Q: What does PBEsol give for niobium arsenide in I4_1md (under biaxial strain of +2.4% in the (100) plane, other dimensions fixed)?
A: The strain energy is 21.73 meV per atom and the average in-plane stress (σxx + σyy)/2 (tensile > 0) is 8.107 GPa.

Q: What does DD-RSH-CAM give for La2O2Se in I4/mmm (+1% biaxial strain in the (001) plane, other dimensions held)?
A: The calculated energy band gap is 3.79 eV.

Q: What does r2SCAN give for ordered In0.5Ga0.5P0.25As0.75 in P3m1?
A: The average volume per atom is 24.9 Å³ per atom.

Task: estimate the PET-OMAD-S (machine-learned potential) result for SrCu2Al3 in P6/mmm (remark: without LO-TO splitting).
Answer: highest phonon wavenumber at q = 0 (without LO–TO splitting) 369 cm⁻¹

Task: estimate the PBEsol+DMFT result for MnMg3Se4 in P-42m.
Answer: maximum long-time d-shell magnetic moment in the paramagnetic phase 4.828 μB and maximum short-time (τ = 0) d-shell moment 4.846 μB

Q: What does LDA give for cubic perovskite cesium magnesium trichloride?
A: The E_form is -2.19 eV atom⁻¹.

Q: What does PET-OMat-S (machine-learned potential) give for HfZrSn in I4mm?
A: The elastic stiffness coefficient c44 is 79.42 GPa and the ν (Hill average) is 0.327.

Task: estimate the MACE-MPA-0 (machine-learned potential) result for TiPtAg in I4mm.
Answer: E_form -0.50 eV atom⁻¹

Q: What does optB88-vdW give for KC2S2 in I4/mmm?
A: The CBM effective mass is 1.46 m_e.

Task: estimate the BEEF-vdW result for ordered GaTa0.5Nb0.5O4 in Cm.
Answer: E_form -2.42 eV atom⁻¹

Task: estimate the revTPSS result for Mo2RuNi in I4/mmm.
Answer: E_form -0.01 eV atom⁻¹

Task: estimate the PBEsol result for Zr2NbC3 in I4/mmm.
Answer: ab-plane electron-phonon resistivity at 300 K 23.11 micro-ohm cm, ρc (phonon-limited, 300 K) 17.40 micro-ohm cm, λep 0.514 and 300 K electron mean free path 6.833 nm

Q: What does r2SCAN+D3(BJ) give for iodyl fluoride in Cc (remark: doubtful: it relaxed to a cell whose proportions differ from the given one's by over 8%)?
A: The lowest zone-center optical phonon frequency (negative if imaginary) is 90.50 cm⁻¹.

Q: What does r2SCAN give for Ag2CdSnS3Se in Cm?
A: The E_form is -0.46 eV atom⁻¹.

Q: What does PBEsol give for Nb3Ru6Mn2Fe in Immm?
A: The bulk elastic modulus is 243 GPa.

Q: What does r2SCAN give for Sc2InN3 in Immm (+0.8% (010) biaxial strain) (remark: without LO-TO splitting)?
A: The highest phonon wavenumber at q = 0 (without LO–TO splitting) is 542 cm⁻¹.

Task: estimate the HSE06+D3(BJ) result for Zr2SnPtSe8 in P3m1 (under biaxial strain of +3% in the (0001) plane, other dimensions fixed).
Answer: calculated min. direct gap 1.067 eV, strain energy 21.32 meV per atom and average in-plane stress (σxx + σyy)/2 (tensile > 0) 4.665 GPa

Q: What does HSE06 give for TaZr2Si3C6 in P3m1 (remark: doubtful: it includes the strain energy of another functional's geometry)?
A: The E_form is -0.02 eV atom⁻¹.

Task: estimate the HISS result for Cu2ZnGeTe4 in I-42m.
Answer: calculated min. direct gap 0.942 eV

Task: estimate the r2SCAN result for ordered PbS0.5Se0.5 in C2/m (-1% (001) biaxial strain) (remark: without LO-TO splitting).
Answer: highest phonon wavenumber at q = 0 (without LO–TO splitting) 208 cm⁻¹

Task: estimate the PET-MAD-S 1.6 (machine-learned potential) result for ordered Mg0.25Cd0.75Te0.5S0.5 in Fmm2.
Answer: Voigt–Reuss–Hill shear modulus 15.10 GPa, Young's modulus E in the Hill approximation 40.87 GPa, frequency of the highest optical mode at Γ in the computed cell 315.0 cm⁻¹, alloy formation enthalpy from the I-42m parent compounds MgCd3Te4 and MgCd3S4 41.54 meV per atom, ν (Hill average) 0.353 and polycrystalline P-wave velocity 3.722 km s⁻¹

Task: estimate the PBEsol result for Na2AlGaSe4 in I-42m.
Answer: bulk elastic modulus 32 GPa

Task: estimate the MACE-MPA-0 (machine-learned potential) result for tungsten diphosphide in Cmc2_1 (under biaxial strain of +2% in the (100) plane, other dimensions fixed).
Answer: strain energy 17.07 meV per atom and average in-plane stress (σxx + σyy)/2 (tensile > 0) 8.802 GPa

Task: estimate the PET-OMAD-S (machine-learned potential) result for YAu4CuGa2 in P4/mmm.
Answer: lowest zone-center optical phonon frequency (negative if imaginary) -35.78 cm⁻¹

Task: estimate the CAM-B3LYP result for Cu2CdGeS2Se2 in Fmm2 (-2.4% (001) biaxial strain).
Answer: calculated energy band gap 3.94 eV

Experiment gives unstrained ZrAs (P63/mmc) a resistivity of 393 μΩ cm (powder, 300 K, four-lead).
Q: What does PBEsol give for TiP-type zirconium monoarsenide (under +3.6% shear between [11-20] and [0001])?
A: The resistivity ρ at 300 K is 32.5 micro-ohm cm.

Task: estimate the HISS+SOC result for Ga3Al4Sb7 in R3m.
Answer: calculated energy band gap 1.20 eV

In the lab, LaCo2P2 (I4/mmm) at ambient pressure shows a highest zone-centre phonon of 347.6 cm⁻¹ (single crystal, Raman).
Q: What does MACE-MPA-0 (machine-learned potential) give for ThCr2Si2-type LaCo2P2 (at 6 gigapascals) (remark: without LO-TO splitting)?
A: The highest phonon wavenumber at q = 0 (without LO–TO splitting) is 352 cm⁻¹.

Task: estimate the PBEsol result for Na2H2ClF3 in Pm (+3% biaxial strain in the (001) plane) (remark: without LO-TO splitting).
Answer: highest phonon wavenumber at q = 0 (without LO–TO splitting) 2088 cm⁻¹

Q: What does PBEsol give for Nb2TaMo in Fm-3m?
A: The lowest zone-center optical phonon frequency (negative if imaginary) is 165.3 cm⁻¹, the λep is 0.657 and the 300 K electron mean free path is 5.675 nm.

Q: What does PBEsol give for NaCaAt3 in P6_3/mmc?
A: The average volume per atom is 45.6 Å³ per atom.

Q: What does PBEsol+DMFT give for V6N in P-31m?
A: The maximum long-time d-shell magnetic moment in the paramagnetic phase is 0.297 μB, the maximum short-time (τ = 0) d-shell moment is 1.914 μB and the quasiparticle mass renormalization is 1.388.